Compound & Space group & System & measured & Method & Result \\
\hline
Hf$_5$MoSi$_4$ & P4/m, #83 & (121)-oriented surface & - & BEEF-vdW, on RPBE's structures & H adsorption energy (BEEF-vdW) -1.03 eV \\
V3AlC2 & P63/mmc & neutral Al vacancy, Al-rich & - & DFT (r2SCAN) & defect formation energy 2.64 eV \\
Zr$_5$Hg$_3$ & P4/mmm, #123 & (104)-oriented surface & - & DFT (r2SCAN) & specific surface energy 1.46 J/m² \\
AgCdInS$_3$ & C222$_1$, #20 & (201)-oriented surface & - & r2SCAN+rVV10 & specific surface energy 0.62 J/m² \\
TiGeSi & C2/c & (11-1) surface & - & DFT (r2SCAN) & H adsorption energy (r2SCAN) -0.24 eV; N adsorption energy (r2SCAN) -0.91 eV; difference in adsorption energies (H minus N) at the r²SCAN level 0.672 eV \\
Mn$_3$Co$_4$Ge & I4/mmm, #139 & - & - & DFT (r2SCAN) & formation energy per atom -0.19 eV per atom \\
Bi3InO6 & R-3 & - & - & hybrid DFT (HSE06) & atomic volume 16.7 Å³/atom \\
Ca8BiMo15O32 & C2/m & - & - & r2SCAN+U & crystal density 5.61 g/cm^3 \\
(NO$_2$)$_8$Ir(AsF$_6$)$_7$F$_6$ & P$\bar{1}$, #2 & - & - & r2SCAN+rVV10 & formation energy per atom -1.64 eV per atom \\
Nb5Pd4P4 & I4/m & - & - & DFT (PBEsol) & bulk modulus B$_0$ 216 GPa \\
Ag2MgO4 & I41/amd & - & - & r2SCAN+U+rVV10 & net spin moment 0.00 μB per atom \\
NpPt$_2$Zn$_4$ & P4$_2$/mnm, #136 & - & - & DFT (r2SCAN) & formation energy per atom -0.66 eV per atom \\
Zn2Sn2Sb3P & C2 & interstitial Na & - & r2SCAN+rVV10 & effective volume of one added sodium atom 24.3 Å3; net cell magnetic moment change ΔM for one added Na atom 0.00 μ_B \\
TaW5 & Cmmm & - & - & DFT (r2SCAN) & crystal density 18.75 g/cm^3; formation energy ΔE$_{cp}$ relative to the most competing phases -6 meV/atom; electronic DOS g(E$_F$) 0.34 per eV per atom \\
CrFe2AlB4 & Pmmm & - & - & DFT (r2SCAN) & formation energy per atom -0.30 eV per atom \\
Ni$_2$Ga$_2$Ge & P$\bar{3}$m1, #164 & - & - & DFT (PBEsol) & net spin moment 0.00 μB per atom \\
Sc$_2$TiO$_5$ & Cmc2$_1$, #36 & - & - & DFT (r2SCAN) & atomic volume 12.5 Å³/atom \\
SrSc2Pt3 & Pnma & (102) surface & - & DFT (r2SCAN) & r2SCAN E$_{ads}$(H$_2$S, molecular) -0.60 eV \\
KPrMo$_2$O$_8$ & C2/c, #15 & (001)-oriented surface & - & DFT (r2SCAN) & specific surface energy 0.46 J/m² \\
Mg$_2$Ge$_3$O$_8$ & C2/m, #12 & - & - & a hybrid's calculation of manganese's light (HSE06 ΔSCF on r2SCAN+U's structure, scaled to measurement) & Mn²⁺ emission energy 1.776 eV \\
Ca(N$_3$)$_2$ (calcium azide) & Fddd, #70 & - & formation enthalpy = 3.5 kcal/mol (298 K) & r2SCAN+rVV10 & formation energy per atom -0.27 eV per atom \\
spinel sodium molybdate & - & (110)-oriented surface & - & DFT (r2SCAN) & specific surface energy 0.64 J/m² \\
Ti$_3$GaC & Pm$\bar{3}$m, #221 & (110)-oriented surface & - & DFT (PBEsol) & specific surface energy 2.54 J/m² \\
ordered Al$_2$CSe$_{0.5}$S$_{0.5}$ & I$\bar{4}$, #82 & substitutional As impurity at the Se site & - & the study of a defect (r2SCAN, along one configuration coordinate) & defect emission linewidth (FWHM) at T = 300 K 0.32 eV; Huang-Rhys factor of the defect 4.5 \\